Cu₇Ni₂ in P3̄1m
functional: DFT (PBEsol)
mean atomic volume: 11 Å³/atom

hafnium nitride in P6₃/mmc
functional: DFT (PBEsol)
mean atomic volume: 11 Å³/atom
measured: HfN (Fm-3m): volume 11.53 Å³/atom (diffraction)

W₃MoCu₄O₁₄ in P1
functional: DFT (PBEsol)
mean atomic volume: 12 Å³/atom

Ni2Cu13 in P-1
functional: MEAM (force field)
mean atomic volume: 12 Å³/atom

Mg₃LiLa₆Sr₂ in I4mm
functional: DFT (PBEsol)
mean atomic volume: 34 Å³/atom

Y5CS5 in C2/m
functional: SevenNet-0 (machine-learned potential)
mean atomic volume: 22 Å³/atom

Rh8Ni6SnGe in Cmmm
functional: MACE-MPA-0 (machine-learned potential)
mean atomic volume: 13 Å³/atom

HfZr3Cr2Mn6 in R3m
functional: SevenNet-0 (machine-learned potential)
mean atomic volume: 15 Å³/atom

iron chromium sulfide in C2/m
functional: CHGNet 0.3.0 (machine-learned potential)
mean atomic volume: 14 Å³/atom
measured: FeCr2S4 (Fd-3m): volume 17.85 Å³/atom (diffraction)

YbHCl in P4/nmm
functional: DFT (PBEsol)
mean atomic volume: 15 Å³/atom

KCsO₈BrCl in R3m
functional: DFT (PBEsol)
mean atomic volume: 18 Å³/atom

InAu₄Sb₃ in Cmmm
functional: PET-OMat-S (machine-learned potential)
mean atomic volume: 24 Å³/atom

Ag₄Ba in Fmmm
functional: r2SCAN meta-GGA
mean atomic volume: 25 Å³/atom

BiSc₄Te₃ in Cmmm
functional: r2SCAN meta-GGA
mean atomic volume: 26 Å³/atom

stannite copper cadmium germanium selenide in I4̄2m
functional: r2SCAN meta-GGA
mean atomic volume: 23 Å³/atom

Zn₂HgSe₂Te in P3m1
functional: HSE06 hybrid DFT
mean atomic volume: 27 Å³/atom

AuPtCaSr in F4̄3m
functional: r2SCAN meta-GGA
mean atomic volume: 24 Å³/atom

InMgCa in Pnma
functional: r2SCAN+SOC
mean atomic volume: 27 Å³/atom

PbAl₂Br₆ in R3
functional: MACE-MPA-0+D3(BJ) (machine-learned potential)
mean atomic volume: 35 Å³/atom

HfZr3Al2 in P-3m1
functional: PET-OMAD-S (machine-learned potential)
mean atomic volume: 20 Å³/atom

Ru₂Ca₂BC in P4mm
functional: PET-MAD-S 1.6 (machine-learned potential)
mean atomic volume: 20 Å³/atom

InPt₂Y₂ in P4/mbm
functional: PET-MAD-S 1.6 (machine-learned potential)
mean atomic volume: 22 Å³/atom

Zn₂Ba₃P₄ in C2/m
functional: DFT (PBEsol)
mean atomic volume: 25 Å³/atom

Ru₂Lu₃Ge₃ in Cmcm
functional: PET-OMAD-S (machine-learned potential)
mean atomic volume: 19 Å³/atom

Co2AgNi6Cu6 in Fmm2
functional: DFT (PBEsol)
mean atomic volume: 11 Å³/atom

CuPd₆As in I4/mmm
functional: PET-MAD-S 1.6 (machine-learned potential)
mean atomic volume: 14 Å³/atom

Ga₂PtMgSr in Imm2
functional: r2SCAN meta-GGA
mean atomic volume: 21 Å³/atom

Pd₂PTe₃ in P3̄m1
functional: r2SCAN meta-GGA
mean atomic volume: 23 Å³/atom

Sr3SeS2 in P-3m1
functional: HSE06 hybrid DFT
mean atomic volume: 29 Å³/atom

LaOH in F4̄3m
functional: SevenNet-l3i5 (machine-learned potential)
mean atomic volume: 15 Å³/atom

Cu₆Ca₃As₃SbP₂ in P31m
functional: DFT (PBEsol)
mean atomic volume: 19 Å³/atom

Ruddlesden–Popper TiLaNaO₄
functional: r2SCAN+D3(BJ)
mean atomic volume: 13 Å³/atom